Computed values

compound	symmetry	system	functional	remark	result	experiment
Y2HfPt3Si4	#115	neutral Hf self-interstitial, 30-atom cell	HSE06 hybrid DFT	-	density of states within about 0.4 eV of the Fermi level 0.325 states/eV per atom	-
RhCu2Al3	#123	Si substituting for Al (next to 6 Al, 4 Cu and 4 Rh), 1 in 12	r2SCAN-L	-	density of states within about 0.4 eV of the Fermi level 0.337 states/eV per atom	-
SrCaBi6	#123	Ge substituting for Bi (next to 8 Bi and 4 Sr), 1 in 24	DFT (PBEsol)	doubtful	density of states within about 0.4 eV of the Fermi level 0.504 states/eV per atom	-
Y5N	#166	O substituting for N, 1 in 4	HSE06 hybrid DFT	-	density of states within about 0.4 eV of the Fermi level 0.883 states/eV per atom	-
HfPdSn	#186	-	HSE06 hybrid DFT	-	density of states within about 0.4 eV of the Fermi level 0.185 states/eV per atom	-
Y2AuIn8	Cmmm	neutral Y-on-In antisite (site 3 of 3), 33-atom cell	HSE06 hybrid DFT	-	density of states within about 0.4 eV of the Fermi level 0.357 states/eV per atom	-
Ti2WMoS8	#25	-	HSE06+D3(BJ)	-	density of states within about 0.4 eV of the Fermi level 0.321 states/eV per atom	-
Ti5Si	#65	-	AM05	-	density of states within about 0.4 eV of the Fermi level 1.317 states/eV per atom	-
Sr2Fe3O3S2	Pbam	-	r2SCAN meta-GGA	-	density of states within about 0.4 eV of the Fermi level 0.268 states/eV per atom; spin polarisation near the Fermi level -53.95 %; largest spin moment on one atom 3.458 μB	ordered moment 3.6 μB (for Fe, 2 K, neutron powder diffraction)
ScNi9In2	#12	Pb substituting for In, 1 in 6	DFT (PBEsol)	-	density of states within about 0.4 eV of the Fermi level 1.144 states/eV per atom; spin polarisation near the Fermi level -17.59 %; net spin moment of the cell 5.678 μB; largest spin moment on one atom 0.280 μB	-
Ti2In5	#127	-	HSEsol	-	density of states within about 0.4 eV of the Fermi level 0.487 states/eV per atom	-
fluorite plutonia	-	neutral Li in an interstitial position, 24-atom cell	HSE06 hybrid DFT	doubtful: the cells may be in different spin or electronic states, so their differences needn't come from the stated change	density of states within about 0.4 eV of the Fermi level 0.294 states/eV per atom	-
TaPtTe5	#11	neutral Ta self-interstitial, 28-atom cell	BEEF-vdW	-	density of states within about 0.4 eV of the Fermi level 0.347 states/eV per atom	-
ScTiNi4Al2	#123	Zr substituting for Ti, 1 in 4	r2SCAN meta-GGA	-	density of states within about 0.4 eV of the Fermi level 0.645 states/eV per atom	-
ScHf2Si2	#127	Sn substituting for Si, 1 in 12	r2SCAN+SOC	-	density of states within about 0.4 eV of the Fermi level 0.728 states/eV per atom	-
IrGe4	#152	Zn substituting for Ir, 1 in 6	HSE03	-	density of states within about 0.4 eV of the Fermi level 0.241 states/eV per atom	-